First-principles data

Q: What does EAM (force field) give for TiCuAl2 (R3m, rhombohedral)?
A: The lowest optical phonon at the zone centre (negative if imaginary) is 85.82 cm⁻¹.

Task: estimate the DFT (PBE) result for Sn8S2Se3Te3 (Pmm2) (+1% biaxial strain in the (010) plane).
Answer: longest distance from Te to its first shell of neighbours 3.425 Å and strain normal to the (010) plane -0.633 %

Measurements on GaP (F-43m) find a shear modulus of 56.5 GPa and a Young's modulus of 142 GPa.
Task: estimate the r²SCAN+D3(BJ) result for wurtzite GaP.
Answer: shear modulus (Hill average) 55.81 GPa, Young's modulus (Hill average) 139.6 GPa, elastic constant C11 174.7 GPa, elastic constant C12 60.69 GPa and elastic constant C13 40.93 GPa

Q: What does rVV10 give for MnNBr (P-6m2, hexagonal) (external pressure of 2 GPa) (remark: not the ground state)?
A: The change in volume is -4.962 %.

Task: estimate the DFT (PBE) result for BaSrAs (I4/mmm, tetragonal).
Answer: volume 36 Å³/atom

Q: What does r2SCAN meta-GGA give for ordered Al0.25In0.75As (Cm, monoclinic)?
A: The density is 5.167 g/cm³, the mean distance to the nearest neighbour is 2.550 Å, the lattice constant a is 15.71 Å, the lattice constant b is 4.231 Å, the lattice constant c is 7.324 Å and the β of the conventional cell is 117.7 °.

Q: What does DFT-LDA give for Nb4MnC2S4 (P2/m, monoclinic)?
A: The density of states within about 0.4 eV of the Fermi level is 0.466 states/eV per atom, the spin polarisation near the Fermi level is -12.59 % and the largest spin moment on one atom is 1.401 μB.

Q: What does DFT (PBEsol) give for FeTeS (Pmn21, orthorhombic) (+6.75% [001]/[100] shear strain)?
A: The mean distance to the nearest neighbour is 2.328 Å, the shortest distance from Te to its first shell of neighbours is 2.446 Å and the longest distance from Te to its first shell of neighbours is 2.593 Å.

Measurements on ZnSnSb2 (I-42d) at ambient pressure find a band gap of 0.4 eV.
Task: estimate the r²SCANh result for chalcopyrite ZnSnSb2 (external pressure of 4 GPa).
Answer: theoretical band gap 0.9 eV

Task: estimate the RPBE result for ordered Ga0.5Al0.5Sb (P-4m2, tetragonal) (ε_biax = -2% in the (001) plane).
Answer: volume 31 Å³/atom

Q: What does DFT (PBE) give for VW2N3 (R32, rhombohedral) (R32 ordered phase, 58% dissimilar pairs) (remark: doubtful: it includes the strain energy of another functional's geometry)?
A: The formation energy is -0.7 eV/atom.

Q: What does r2SCAN meta-GGA give for YScAlN3 (Cm, monoclinic) (uniaxial strain ε = +3% along [010])?
A: The volume is 12 Å³/atom.